First-principles data

revPBE gives orthorhombic BaO6SrTiZr (Pmm2) a computed energy gap of 2.56 eV.
PBE+D3(BJ) gives a (11-20)-oriented surface of rhombohedral ordered Cd0.5Zn0.5O (R3m) (3.4 Å thick layer) a computed energy gap of 1.56 eV.
PBE+U+D3(BJ) gives cubic ordered ZnTe0.75S0.25 (P-43m) a computed energy gap of 1.17 eV.
HSE06@PBE gives 3R-GaSe a computed energy gap of 1.40 eV. When it is measured, the band gap is 2.0 eV.